1. IrO2 (space group P42/mnm): PBEsol magnetic moment 0.00 μ_B/atom
2. Co3Zn (space group Pm-3m): r2SCAN density 8.80 g/cm^3, cohesive energy per atom 3.85 eV atom⁻¹, density of states at the Fermi energy 0.93 per eV per atom
3. Rb2OsTaO6 (space group Imma): r2SCAN+rVV10 density 7.18 g/cm^3, formation energy ΔE_cp relative to the most competing phases 26 meV atom⁻¹, cohesive energy per atom 5.71 eV atom⁻¹
4. V4FeZnB4 (space group P4/m): r2SCAN magnetic moment 0.27 μ_B/atom
5. ThMgCo4 (space group F-43m): r2SCAN volume per atom 14.9 Å3/atom
6. CrFeNi2 (space group Pmma): r2SCAN density 8.14 g/cm^3, formation energy ΔE_cp relative to the most competing phases 74 meV atom⁻¹, cohesive energy per atom 4.38 eV atom⁻¹, density of states at the Fermi energy 0.60 per eV per atom
7. K2LiVS4 (space group Fddd): PBE ΔE_f -1.20 eV atom⁻¹
8. LuN (space group Fm-3m): r2SCAN volume per atom 13.3 Å3/atom [observed: volume 13.53 Å³/atom (diffraction)]